rhombohedral VMoF6 (space group #148); r2SCAN+U; magnetic moment: 0.62 μ_B/atom
trigonal Nb3SeI6Br (space group #156); r2SCAN+rVV10; mean Bader basin volume V_Bader of Nb: 15.3 Å³; mean Bader basin volume V_Bader of Se: 28.5 Å³; mean Bader basin volume V_Bader of I: 38.4 Å³; mean Bader basin volume V_Bader of Br: 32.2 Å³
tetragonal BaAgAu2Sn (space group #119); DFT-r2SCAN; imaginary part of the interband dielectric function at 0.5 eV: 45; imaginary part of the interband dielectric function at 0.75 eV: 30; imaginary part of the interband dielectric function at 1 eV: 32; imaginary part of the interband dielectric function at 1.25 eV: 23; imaginary part of the interband dielectric function at 1.5 eV: 19; imaginary part of the interband dielectric function at 2 eV: 16
D03 Fe3Al; DFT-r2SCAN; E_f: -0.14 eV/atom [observed: formation enthalpy = -78 kJ/mol (assessed experimental data)]
monoclinic CrO(PO4) (space group #9); r2SCAN+U; m_e* at 4° from c: 34 m₀
orthorhombic SrGaZr2N4 (space group #63); DFT-r2SCAN; worst-axis ρ_0λ: 93.2 ×10⁻¹⁶ Ω m²
La2Rh5SnB2 (space group P4/mbm); DFT-r2SCAN; per-atom electron population of the occupied Sn(5s) states: 1.3; occupied Sn 5s band center relative to the Fermi level: -8.15 eV; per-atom electron population of the occupied Sn(5p) states: 2.7; occupied Sn 5p band center relative to the Fermi level: -3.36 eV; per-atom electron population of the occupied B(2p) states: 2.3; occupied B 2p band center relative to the Fermi level: -4.02 eV
NdCu2Ge2 (space group I4/mmm); DFT-r2SCAN; average Nd Bader charge: 1.54 e; average Cu Bader charge: -0.16 e; average Ge Bader charge: -0.61 e
orthorhombic Ag2Ga3 (space group #43); DFT-r2SCAN; per-atom electron population of the occupied Ag(4d) states: 9.7; occupied Ag 4d band center relative to the Fermi level: -5.45 eV; per-atom electron population of the occupied Ga(4s) states: 1.3; occupied Ga 4s band center relative to the Fermi level: -6.09 eV; per-atom electron population of the occupied Ga(4p) states: 2.1; occupied Ga 4p band center relative to the Fermi level: -3.92 eV
orthorhombic La3BiTe6 (space group #36); r2SCAN+rVV10; E above hull: 87 meV atom⁻¹; cohesive energy E_c: 4.42 eV/atom; volumetric mass density: 6.23 g/cm3; heat of formation with spin-orbit effects included: -1.377 eV/atom
tetragonal CrRuIr2 (space group #123); DFT-r2SCAN; N(E_F) including spin-orbit coupling: 0.73 per eV per atom; cohesion energy calculated with SO coupling: 5.76 eV/atom
trigonal Ba4FeRh2O9 (space group #150); r2SCAN+U; Pugh's ratio B/G: 2.18; speed of longitudinal sound waves: 5.24 km s⁻¹; transverse sound velocity: 2.80 km s⁻¹; average elastic wave velocity v_m: 3.13 km s⁻¹; Debye characteristic temperature: 377 K; minimal lattice thermal conductivity (k_min): 0.99 W/mK
rhombohedral PuHCl2 (space group #160); DFT-HSE06; theoretical E_gap: 2.98 eV
orthorhombic TmAsSe (space group #62); DFT-r2SCAN; average volume per atom: 21.5 Å³/atom
cubic KNbBr6 (space group #216); r2SCAN+rVV10; per-atom electron population of the occupied K(3p) states: 6.0; occupied K 3p band center relative to the valence band maximum: -12.65 eV; per-atom electron population of the occupied Nb(4d) states: 3.6; per-atom electron population of the occupied Br(4p) states: 5.3; occupied Br 4p band center relative to the valence band maximum: -1.73 eV
triclinic Mn3Co (space group #2); DFT-r2SCAN; Mn 3d projected DOS at the Fermi level (states/eV per Mn atom): 0.46; Co 3d projected DOS at the Fermi level (states/eV per Co atom): 0.26